| compound | space group | case | theory | volume [Å³/atom] | experiment |
|---|---|---|---|---|---|
| W₂CoPt | Pmm2 | - | DFT (PBEsol) | 14.0 | - |
| Ga₂CO | P3m1 | - | SevenNet-l3i5 (machine-learned potential) | 12.8 | - |
| Ni₃Ga | Pm3̄m | - | MS2 | 11.0 | - |
| SnGeTi₂O₈ | P3 | external pressure of 1.5 GPa | rigid-ion Morse (force field) | 22.8 | - |
| In₅AlAs₆ | Cm | uniaxial strain ∥ [100]: -3% | DFT (r2SCAN) | 27.1 | - |
| Sn₃SiO₈ | Cmmm | - | DFT (PBE) | 11.4 | - |
| SnPtS4 | C2/m | - | PBE+D3(BJ) | 20.4 | - |
| defect chalcopyrite CdGa₂S₄ | - | - | DFT (PBEsol) | 22.2 | volume 22.37 Å³/atom (diffraction) |